First-principles data

Experiment gives CaC2 (C2/c) a highest zone-centre phonon of 1874 cm⁻¹ (powder, Raman). We ran DFT-PBEsol on monoclinic CaC$_2$-II (remark: without LO-TO splitting) and found that its highest-frequency Γ mode without LO–TO splitting is 1892 cm-1. Measurements on unstrained MgCO3 (R-3c) find a highest zone-centre phonon of 1446 cm⁻¹ (single crystal, Raman). We ran DFT-PBE on magnesite (MgCO$_3$) (space group R$\bar{3}$c, no. 167) (+3% isotropic strain within the (0001) plane) (remark: without LO-TO splitting) and found that its highest-frequency Γ mode without LO–TO splitting is 1388 cm-1.